Crystal & Space group & System & Theory & Remark & Result & lab value \\
\hline
As1 Fe3 Ni3 P2 & No. 6 & - & PBE & - & first-shell ⟨d⟩ at the Ni site 2.563 Å & - \\
CdZnSSe & Pmm2 & +2.25% biaxial strain in the (100) plane & Stillinger-Weber (force field) & - & lowest optical phonon frequency at Γ (imaginary shown as negative) 126.5 1/cm & - \\
Cd1 Hg1 Te3 Zn1 & No. 156 & +1.6% uniaxial strain along [11-20] & PBE+D3 & - & theoretical minimum vertical band gap 0.155 eV & - \\
Hf1 Se10 Zr4 & No. 71 & - & PBEsol & - & volume 22.9 Å^3/atom & - \\
HfWO5 & Pmn21 & -1.5% uniaxial strain along [001] & PBE & - & strain energy per atom 2.084 meV per atom; axial stress under uniaxial loading (tensile positive) -2.940 GPa & - \\
Al2 Ge2 S5 & No. 164 & - & LDA & - & volume 18.0 Å^3/atom & - \\
Cu3 Sn1 & No. 194 & -1.5% uniaxial strain along [1-100] & MACE-MPA-0 (machine-learned potential) & - & strain energy per atom 0.881 meV per atom; axial stress under uniaxial loading (tensile positive) -1.324 GPa & - \\
Heusler VMn$_2$Al & No. 225 & - & PW91 & doubtful & volume 12.3 Å^3/atom & - \\
Ho1 Ru2 Sn2 & No. 139 & - & PBEsol & - & a 4.470 Å; c-axis length 10.56 Å; mass per unit volume 9.510 g/cm^3; mean distance to the closest neighbouring atom 2.738 Å & - \\
Ag1 Ni1 O2 & No. 63 & - & SevenNet-0 (machine-learned potential) & - & volume 12.0 Å^3/atom & Ag1 Ni1 O2 (R-3m): volume 11.45 Å³/atom (diffraction) \\
Al4 Ir15 & No. 123 & - & WC & - & theoretical bandgap 0.00 eV & - \\
Co & No. 225 & -1.2% biaxial strain in the (001) plane & PBEsol & - & total magnetic moment per atom 1.61 μB/atom & unstrained Co (close-packed cubic, Fm-3m): saturation moment per atom 1.7 μB \\
GeSe & Fm-3m & on the lattice of SnSe & r2SCAN & - & bulk modulus 24 GPa & unstrained GeSe (Pnma): bulk modulus 37.9 GPa \\
Ba1 Ca1 Hf2 O6 & No. 123 & on the lattice of BaSrHf2O6 & HSE06@PBE & - & theoretical minimum vertical band gap 5.483 eV & - \\
Al1 Ga2 S6 Sc1 & No. 146 & - & PBEsol & - & lowest optical phonon frequency at Γ (imaginary shown as negative) 80.36 1/cm; average ε$_∞$ 9.597; long-wavelength index of refraction (isotropic average) 3.098 & - \\
Ag3 Au3 In2 Sn1 & No. 156 & - & PBE & - & enthalpy of formation -0.05 eV per atom & - \\
Ge1 Ni6 Pt2 Si3 & No. 6 & - & SevenNet-l3i5 (machine-learned potential) & doubtful: it relaxed to a cell whose proportions differ from the given one's by over 8% & lowest optical phonon frequency at Γ (imaginary shown as negative) 56.72 1/cm & - \\
1T-HfSe$_2$ & No. 164 & -1.6% uniaxial strain along [11-20] & PET-MAD-S 1.6+D3(BJ) (machine-learned potential) & - & strain energy per atom 2.329 meV per atom; axial stress under uniaxial loading (tensile positive) -1.867 GPa & - \\
Li2 Nb1 O6 Ta1 & No. 5 & - & MACE-MPA-0 (machine-learned potential) & - & volume 12.6 Å^3/atom & - \\
Al1 As2 Ga3 P2 & No. 8 & +1.5% uniaxial strain along [001], other dimensions held & HSEsol & - & theoretical bandgap 1.66 eV & - \\
Ga5 P4 Sb1 & No. 82 & - & MACE-MPA-0 (machine-learned potential) & - & enthalpy of formation -0.36 eV per atom & - \\
Ba1 O6 Pb1 Ti2 & No. 123 & on the lattice of SrPbTi2O6 & RPBE & doubtful & electron band mass 0.65 m_e & - \\
ZnSiN2 & P-6m2 & - & rev-vdW-DF2 & - & enthalpy of formation 0.38 eV per atom & - \\
Mo1 O9 W2 & No. 65 & +3% biaxial strain in the (001) plane & PBE & - & theoretical minimum vertical band gap 0.769 eV & - \\
Ca2 O6 Sc1 Ta1 & No. 25 & - & PBE & - & volume 13.5 Å^3/atom & - \\
Al2 S1 Se1 & No. 160 & at 3 GPa & LDA & - & hole effective mass m$_h$* harmonically averaged over directions 0.387 m_e & - \\
Cl1 Ge2 N1 & No. 31 & - & LDA & - & hole effective mass m$_h$* harmonically averaged over directions 0.729 m_e & - \\
P2 Se1 Te2 & - & 2D sheet & PBE & - & ionization potential 3.78 eV & - \\
C1 Hf2 N2 Ti1 & No. 44 & - & LAK & - & N(E) within ~0.2 eV of E$_F$ 0.301 states/eV per atom & - \\
Ga7 Te10 & No. 155 & at 2 GPa & r2SCAN & - & a 14.17 Å; c-axis length 17.71 Å; mass per unit volume 5.712 g/cm^3; mean distance to the closest neighbouring atom 2.583 Å; shortest bond length from Te to its first coordination sphere 2.553 Å; longest Te bond length in the first coordination shell 2.662 Å & Ga7 Te10 (R32) at ambient pressure: a = 14.323, c = 17.855 Å (diffraction) \\
As1 Fe1 Mn1 & No. 189 & -3% biaxial strain in the (10-10) plane & PBE & - & c-axis length 3.242 Å; mass per unit volume 8.091 g/cm^3; mean distance to the closest neighbouring atom 2.388 Å; shortest bond length from As to its first coordination sphere 2.309 Å; longest As bond length in the first coordination shell 2.576 Å; relative change in the (10-10) interplanar spacing 2.974 % & unstrained As1 Fe1 Mn1 (P-62m): a = 6.263, c = 3.544 Å (diffraction) \\
O9 Pb3 Ti2 Zr1 & No. 65 & at 6 GPa & PBEsol & - & hole effective mass m$_h$* harmonically averaged over directions 0.436 m_e & - \\